With DFT (r2SCAN), we obtain for In2Cr4O9 (Pbam, No. 55) a largest on-site spin moment of 2.850 μ_B.
With DFT (r2SCAN), we obtain for NaFeO2 (C2/m, No. 12) (-1% equibiaxial strain in (001)) a largest on-site spin moment of 4.051 μ_B. When unstrained NaFeO2 (β, Pna21) is measured, the ordered moment is 4.2 μB (for Fe, 290 K).
Calculations on MnCdSn2O6 (R3, No. 146) (at the lattice parameters of CaCdSn2O6) with DFT (PBEsol) yield a largest on-site spin moment of 4.554 μ_B.
With DFT (PBEsol), we obtain for NbWCo4 (F-43m, No. 216) (+3% [001] uniaxial strain) (remark: doubtful) a largest on-site spin moment of 0.219 μ_B.
Calculations on MgCuZnO3 (P3m1, No. 156) with HSE03 yield a largest on-site spin moment of 0.778 μ_B.
Calculations on Ca2TiVO6 (P4/mmm) with HSE03 (remark: doubtful) yield a largest on-site spin moment of 0.780 μ_B.
With DFT (PBE), we obtain for AgCrS2 (R3m, No. 160) a largest on-site spin moment of 2.943 μ_B. When it is measured, the ordered moment is 2.66 μB (for Cr, at 1.5 K, by neutron diffraction, on a powder).
With DFT (PBE), we obtain for TaNb2Fe3Si3 (Ima2) a largest on-site spin moment of 1.510 μ_B.
Calculations on La2NiGeO6 (R-3, No. 148) with DFT (r2SCAN) yield a largest on-site spin moment of 1.660 μ_B.
Calculations on BiVS4 (P2/m, No. 10) (+1.5% uniaxial deformation along [010], cell otherwise fixed) with PBE+D3(BJ) yield a largest on-site spin moment of 0.280 μ_B, an elastic strain energy of 1.368 meV/atom and a uniaxial stress (+ tensile, − compressive) of 1.614 GPa.
Calculations on filled skutterudite LaCo4Sb12 with DFT (PBE) yield a largest on-site spin moment of 0.000 μ_B.
With PBE+U, we obtain for Cr8TlO13 (R-3, No. 148) a largest on-site spin moment of 2.920 μ_B.
With PBE+U, we obtain for Eu3Pt7C2 (R-3m) a largest on-site spin moment of 6.740 μ_B.
With r²SCAN+D3(BJ), we obtain for CuSe2O5 (C2/c, No. 15) (-0.75% equibiaxial strain in (010)) (remark: not the ground state) a largest on-site spin moment of 0.648 μ_B, an elastic strain energy of 0.407 meV/atom and a mean in-plane stress σ∥ (positive = tensile) of -0.393 GPa. In the lab, unstrained CuSe2O5 (monoclinic, C2/c) shows an ordered moment of 0.52 μB (single crystal, for Cu, 6 K, single-crystal neutron diffraction).
Calculations on Ti3ReS8 (P-6m2, No. 187) with optB86b-vdW yield a largest on-site spin moment of 0.000 μ_B.
With PBE0, we obtain for KMnH3 (Pm-3m, No. 221) (at the lattice parameters of RbMnH3) a largest on-site spin moment of 4.392 μ_B.
With DFT (LDA), we obtain for AuVC2O6 (R-3, No. 148) (remark: doubtful) a largest on-site spin moment of 1.802 μ_B.
Calculations on V4Co11Si5 (R-3m, No. 166) with DFT (PBE) yield a largest on-site spin moment of 1.390 μ_B.
With DFT (PBE), we obtain for V3CP (Cmcm, No. 63) a largest on-site spin moment of 0.000 μ_B.
With DFT (LDA), we obtain for Ti3VO8 (P-4m2) (-1.5% uniaxial strain along [001]) a largest on-site spin moment of 1.001 μ_B.
Calculations on Sr2RuSnO6 (P4/mmm, No. 123) with DFT (PBEsol) (remark: doubtful) yield a largest on-site spin moment of 0.406 μ_B.
With DFT (PBE), we obtain for Fe9Au2Zn (Pmmm, No. 47) a largest on-site spin moment of 2.750 μ_B.
Calculations on CsVMo2O8 (P-3m1, No. 164) (+4.5% [11-20]/[0001] shear strain) with DFT (PBEsol) yield a largest on-site spin moment of 1.516 μ_B, an elastic strain energy of 2.100 meV/atom and a shear stress of 0.783 GPa.
Calculations on NaVS2 (P-3m1) with hybrid DFT (HSE06) yield a largest on-site spin moment of 1.781 μ_B.